SnBr2 (space group C2/m) (ε_[100] = +1.5%, uniaxial) was studied in r2SCAN+rVV10 (remark: without LO-TO splitting), where its highest optical phonon frequency at Γ equals 165 cm^-1.

Ge5Si3 (space group P-4m2) was studied in r2SCAN, where its cell volume per atom equals 22 Å3/atom.

Within LDA, Ti4PAsBiSb (space group P2/m) (+3% biaxial strain in the (001) plane) is found to have an electronic DOS in a window of about ±0.2 eV centered on the Fermi energy of 0.665 states/eV per atom.

InHf4N4 (space group I4/m) was studied in r2SCAN, where its electronic DOS in a window of about ±0.2 eV centered on the Fermi energy equals 0.345 states/eV per atom.

Within r2SCAN, ilmenite ZnSnO3 ((0001) biaxial strain, ε = -1.5%) is found to have a lowest zone-center optical phonon frequency (negative if imaginary) of 123.8 cm^-1, a ⟨ε∞⟩ of 4.188, a direction-averaged n(0) of 2.046 and a ne − no of -0.051.

V2Ag5Au3 (space group Amm2) was studied in PBEsol (remark: doubtful), where its spin polarization around the Fermi energy equals -0.30 %, its Hill shear modulus equals 42.78 GPa, its VRH Young's modulus equals 116.4 GPa, its polycrystalline Poisson's ratio ν (Hill average) equals 0.360, its longitudinal wave velocity of the polycrystalline aggregate equals 3.931 km/s and its aggregate shear-wave velocity VS equals 1.836 km/s.

Nb6TaZn (space group I4/mmm) was studied in r2SCAN+SOC, where its cell volume per atom equals 18 Å3/atom.

Within r2SCAN, Cs2Rb2NaLi3S4 (space group Fmm2) is found to have a harmonic average of the effective mass of holes over crystal directions of 1.254 m_e.

Within PBEsol, L12 CrPd3 (remark: not the ground state) is found to have a cell volume per atom of 14 Å3/atom.

In3P2As (space group P-3m1) (ε_[0001] = -1%, uniaxial) was studied in r2SCAN, where its unit-cell parameter a equals 3.932 Å, its c-axis length equals 9.585 Å, its crystal density equals 6.228 g/cc, its average nearest-neighbor distance equals 2.756 Å, its shortest bond length from P to its first coordination sphere equals 2.735 Å and its longest center-to-vertex distance in the P coordination polyhedron equals 2.762 Å.

In2Ga2AlN5 (space group I-4m2) was studied in PET-OMat-S (machine-learned potential), where its Hill shear modulus equals 82.11 GPa, its VRH Young's modulus equals 208.1 GPa, its second-order elastic constant C11 equals 282.6 GPa, its second-order elastic constant C12 equals 45.54 GPa, its second-order elastic constant C13 equals 116.7 GPa and its second-order elastic constant C33 equals 215.8 GPa.

Within PBEsol, Hf2NbC2N (space group I4mm) is found to have a crystal density of 11.68 g/cc, an average nearest-neighbor distance of 2.245 Å, a unit-cell parameter a of 3.188 Å, a c-axis length of 13.65 Å and a mean distance between the niobium site and the 6 closest atoms of 2.260 Å.

KNa2SbO4 (space group I-42m) was studied in PBEsol, where its static k value equals 8.

Within vdW-DF-C09, In7Zn2 (space group P-31m) is found to have a cell volume per atom of 24 Å3/atom.

Within PBEsol+D3(BJ), MgCdZn2Te4 (space group P-42m) is found to have a calculated smallest valence-to-conduction band gap at the same k-point of 1.143 eV.

When GaSb (F-43m) is measured, a = 6.096 Å (300 K) and the density is 5.61 g/cm³ (300 K). zinc-blende GaSb (space group F-43m) was studied in PBEsol, where its unit-cell parameter a equals 6.112 Å, its crystal density equals 5.570 g/cc, its average nearest-neighbor distance equals 2.647 Å, its shortest bond length from Sb to its first coordination sphere equals 2.647 Å and its longest center-to-vertex distance in the Sb coordination polyhedron equals 2.647 Å.

ZnGdPtGe2 (space group I-4m2) (at the lattice parameters of MgGdPtGe2) was studied in HSE06, where its calculated VBM–CBM gap equals 0.0 eV.

BeZn4S4Se (space group Imm2) was studied in HSE06, where its calculated VBM–CBM gap equals 3.3 eV.

GeAs2Te4 (space group R-3m) (-2.4% uniaxial strain along [1-100]) was studied in LDA, where its lowest zone-center optical phonon frequency (negative if imaginary) equals -30.45 cm^-1.

Rb4SSe (space group P4/mmm) ((001) biaxial strain, ε = -1%) was studied in HSE06 (remark: without LO-TO splitting), where its highest optical phonon frequency at Γ equals 160 cm^-1.

SrIn5Pd2 (space group Immm) was studied in SevenNet-0 (machine-learned potential), where its θD from elastic constants equals 134.8 K.

Within r2SCAN, Mg4Ag3Ga (space group P4/mmm) is found to have a crystal density of 5.604 g/cc, an average nearest-neighbor distance of 2.861 Å, a unit-cell parameter a of 3.321 Å, a c-axis length of 13.18 Å and a mean distance between the silver site and the 8 closest atoms of 2.857 Å.

Experiment gives BaAl2Si2 (Pnma) a volume of 23.17 Å³/atom (90 K, diffraction). BaAl2Si2 (space group I4/mmm) was studied in PBEsol, where its cell volume per atom equals 21 Å3/atom.

LaCuO3 (space group R-3c) (ε_[0001] = -2.4%, uniaxial) was studied in HSE06, where its electronic DOS in a window of about ±0.2 eV centered on the Fermi energy equals 0.192 states/eV per atom.